Computed values

## intermetallic WFe$_{4}$ (No. 87)
r2SCAN results
remark: doubtful
mass per unit volume: 12.11 g/cm³
average nearest-neighbour interatomic distance: 2.392 Å
lattice parameter a: 5.635 Å
unit-cell parameter c: 3.516 Å
average distance from the Fe site to its 12 nearest neighbors: 2.504 Å

## orthorhombic AgCNS (No. 58), +2% equibiaxial strain in (001)
r2SCAN results
effective mass of electrons: 0.83 mₑ

## VS (vanadium(II) sulfide) (No. 186), +−+− spin arrangement
PBEsol results
net magnetization: 0.0 μB per atom

## Ba2CaSe2F2 (P-4m2)
HSE12 results
theoretical VBM–CBM gap: 4.1 eV

## intermetallic HfTa$_{2}$W$_{8}$ (No. 12)
r2SCAN results
volume: 17 Å³ per atom

## VCo2Sn (Fm-3m)
LDA results
remark: doubtful
volume: 13 Å³ per atom
experiment: volume 13.46 Å³/atom (diffraction)

## intermetallic NbCr$_{5}$ (No. 65)
HISS results
theoretical VBM–CBM gap: 0.0 eV

## CoRh$_{3}$As$_{4}$S$_{4}$ (No. 146)
WC results
theoretical lowest direct bandgap: 1.301 eV

## Mo$_{4}$NiGaS$_{8}$ (molybdenum nickel gallium sulfide) (No. 216)
HSE06 results
remark: doubtful: it includes the strain energy of another functional's geometry
formation energy: -0.8 eV per atom

## BaPd$_{2}$Si (barium palladium silicide) (No. 194)
r2SCAN results
average DOS within approximately ±0.2 eV of the Fermi level: 0.580 states/eV per atom

## ScFeSb (scandium iron antimonide) (No. 186)
TM results
remark: doubtful
formation energy: -0.5 eV per atom

## BeCuGaSe$_{3}$ (beryllium copper gallium selenide) (No. 9)
HSE06 results
volume: 20 Å³ per atom

## In3S4 (Fd-3m), +2% biaxial strain in the (001) plane
r2SCAN results
remark: doubtful
strain energy E$_{s}$: 3.034 meV per atom

## La$_{6}$InSe$_{8}$ (lanthanum indium selenide) (No. 225)
HSE06 results
remark: without LO-TO splitting
highest phonon wavenumber at q = 0 (without LO–TO splitting): 181 1/cm

## Lu$_{2}$ScAlO$_{6}$ (lutetium scandium aluminum oxide) (No. 12)
r2SCAN results
volume: 11 Å³ per atom

## Co3Pd (P63/mmc), no spin
v2-sregTM results
average DOS within approximately ±0.2 eV of the Fermi level: 3.174 states/eV per atom

## Pb$_{3}$CdSe$_{4}$ (lead cadmium selenide) (No. 123), +2% equibiaxial strain in (100)
HSE06 results
theoretical VBM–CBM gap: 0.5 eV

## SrCaNI (R-3m)
PET-OMat-S (machine-learned potential) results
formation energy: -1.2 eV per atom

## IrNi$_{2}$Ge$_{4}$ (iridium nickel germanide) (No. 166)
r2SCAN results
mass per unit volume: 9.415 g/cm³
average nearest-neighbour interatomic distance: 2.437 Å
lattice parameter a: 3.774 Å
unit-cell parameter c: 25.75 Å
average distance from the Ir site to its 8 nearest neighbors: 2.539 Å

## CsTlCu$_{2}$I$_{4}$ (cesium thallium copper iodide) (No. 23)
HSE06 results
volume: 45 Å³ per atom

## InAlPBi (No. 156)
PBEsol results
single-crystal elastic constant C44: 18.79 GPa
ν (Hill average): 0.301
aggregate compressional wave velocity V$_{P}$: 3.889 km s⁻¹
polycrystalline transverse sound velocity: 2.075 km s⁻¹
θ$_{D}$ from elastic constants: 226.1 K

## BaRu$_{2}$SiP (No. 107), -3% strain along the [001] axis, no transverse cell relaxation
OFR2 results
average DOS within approximately ±0.2 eV of the Fermi level: 0.396 states/eV per atom
strain energy E$_{s}$: 4.692 meV per atom
uniaxial stress (tension positive): -2.500 GPa

## Cu$_{2}$ZnSnS$_{4}$ (copper zinc tin sulphide) (No. 31)
r2SCAN results
median energy of optical transitions: 4.652 eV

## CaLa$_{2}$RhO$_{6}$ (calcium lanthanum rhodium oxide) (No. 148), (0001)-plane biaxial strain: -2.25%, cell clamped out of plane
OFR2 results
remark: doubtful: the average over energy may be far from the value at the Fermi level itself, and can even change the other way
average DOS within approximately ±0.2 eV of the Fermi level: 0.502 states/eV per atom